DFT results

Compound; Symmetry; Method; Result; experiment
PtMg2Sc; Fm-3m, no. 225; r2SCAN; V/N 17.7 Å^3/atom; -
rutile FeF2; -; r2SCAN; "maximum local magnetic moment 3.39 μB; magnetization 0.00 T; E(lowest non-FM order) − E(FM) -34.1 meV per magnetic atom"; "ordered moment = 3.93 μB (rutile, single crystal, for Fe, high-energy nonresonant magnetic x-ray diffraction); FeF2 (amorphous): saturation moment per atom = 1.3 μB (film, approximate; saturated at high field, below 21 K, magnetization)"
cubic TaC; -; r2SCAN; formation energy per atom -0.69 eV/atom; formation enthalpy = -143.6 kJ/mol (298 K)
FeB-type TiSi(110); -; PBEsol; surface energy γ 2.10 J/m²; -